Simulation summary

compound & symmetry & theory & result & measured \\
\hline
orthorhombic perovskite GaLaO$_{3}$ & - & HSE06 & computed E$_{g}$ (direct) 5.56 eV; computed band gap in the presence of spin-orbit coupling 5.45 eV; mass per unit volume 7.23 g/cm³; energy above the lowest-energy combination of other phases 14 meV atom⁻¹ & band gap 4.4 eV (orthorhombic perovskite), band gap 4.4 eV, density 7.208 g/cm³ (perovskite, from unit-cell volume) \\
Al$_{2}$O$_{6}$Sr$_{3}$ & R32, rhombohedral & r²SCAN0 & computed E$_{g}$ (direct) 6.57 eV; mass per unit volume 4.09 g/cm³; energy above the lowest-energy combination of other phases 25 meV atom⁻¹ & Al2O6Sr3 (Pa-3): band gap 6.3 eV \\
FeSi$_{2}$ & Cmce, orthorhombic & HSE06 & computed E$_{g}$ (direct) 1.70 eV & smallest direct gap 0.87 eV (β, 77 K, optical measurements) \\
NaO$_{8}$S$_{2}$Y & I$\bar{4}$, tetragonal & HSE06 & computed E$_{g}$ (direct) 7.13 eV & - \\